## L12 ZrRh3
PBE+D3 results
a: 3.914 Å
observed: a = 3.928 Å (Cu3Au-type, zirconium-rich end of homogeneity range)

## MnNb2O6 (space group Pbcn)
r²SCAN+D4 results
remark: in its own antiferromagnetic order
magnetic moment per atom: 0.00 μ_B/atom

## LaB4 (space group P4/mbm)
MACE-MPA-0 (a learned potential that was trained on PBE), at its own relaxed structure and not DFT's results
V/N: 11.2 Å³/atom
observed: volume 11.21 Å³/atom (diffraction)

## WAl4 (space group Cm)
MS2 results
a: 5.234 Å
unit-cell edge length b: 17.684 Å
lattice parameter c: 5.203 Å
beta: 100.09 °